First-principles data

[HSE12s] LaCo2SbAs in Fmm2, orthorhombic (remark: doubtful: it relaxed to a cell whose proportions differ from the given one's by over 8%): density of states N(E) averaged over approximately E_F ± 0.4 eV = 0.304 states/eV per atom, spin polarization near the Fermi level = 6.24 %, maximum spin magnetic moment on a single atom = 2.019 Bohr magnetons, mixing energy relative to LaCo2As2 and LaCo2Sb2 in the I4/mmm structure = 8.242 meV per atom
[HSE06] wurtzite indium mononitride in P63mc, hexagonal, +3.6% shear strain between [1-100] and [11-20]: calculated minimum direct energy gap = 0.607 eV [expt.: unstrained InN (P63mc): band gap 0.7 eV (300 K, direct)]
[rev-vdW-DF2] Sr2TeBr2 in R-3m, rhombohedral, +2.25% uniaxial strain along [0001]: calculated minimum direct energy gap = 2.894 eV
[PET-MAD-S 1.6 (machine-learned potential)] BaAu2Si2 in I4/mmm: lowest optical phonon frequency at Γ (imaginary shown as negative) = 45.19 cm⁻¹
[r2SCAN] Zr2Ni2GeSi in P4mm, tetragonal, on the lattice of Nb2Ni2GeSi: bulk resistivity at room temperature = 27.6 uOhm cm
[LDA] WFe3Si2 in P4/mmm, tetragonal, +1.5% uniaxial strain along [100]: density of states N(E) averaged over approximately E_F ± 0.2 eV = 0.517 states/eV per atom
[HSEsol] NbV2Au9 in P-3m1, trigonal: total magnetic moment per atom = 0.80 μB/atom
[PBEsol] CaMgZnAl in F-43m, cubic, at 4.5 GPa: average volume per atom = 19.0 A^3/atom
[MACE-MPA-0 (machine-learned potential)] Mo6AlGe in Pm-3: lowest optical phonon frequency at Γ (imaginary shown as negative) = 121.6 cm⁻¹
[PET-OMAD-S (machine-learned potential)] In3GaAlSb5 in R3m, rhombohedral, +1.5% shear strain between [0001] and [1-100] (remark: without LO-TO splitting): highest phonon wavenumber at q = 0 (without LO–TO splitting) = 309 cm⁻¹
[r2SCAN] Ba4PoTe3 in Pm-3m, cubic, +1.6% biaxial strain in the (001) plane: ΔE vs. the undeformed cell = 5.229 meV per atom, average in-plane stress (tensile positive) = 1.118 GPa
[PET-OMAD-S (machine-learned potential)] Y2SbTe in P4/mmm, tetragonal: C44 = 15.48 GPa, Hill-averaged Poisson ratio = 0.291, aggregate compressional wave velocity V_P = 4.088 km s⁻¹, polycrystalline transverse sound velocity = 2.218 km s⁻¹, Debye temperature derived from elastic moduli = 242.2 K
[HSE06] Li2LuYSe4 in P2/m, monoclinic, on the lattice of Li2LaYSe4: calculated minimum direct energy gap = 2.663 eV
[r2SCAN+D3(BJ)] stannite-type copper zinc tin sulphide (remark: doubtful: it includes the strain energy of another functional's geometry): formation energy = -0.63 eV per atom [expt.: Cu2ZnSnS4 (I-4): formation enthalpy -467.6 kJ/mol]
[r2SCAN] Cs2NaWF6 in Fm-3m, cubic: formation energy = -2.59 eV per atom
[HSE06+D3(BJ)] BaGa2H6 in R3m: CBM effective mass = 0.89 m_e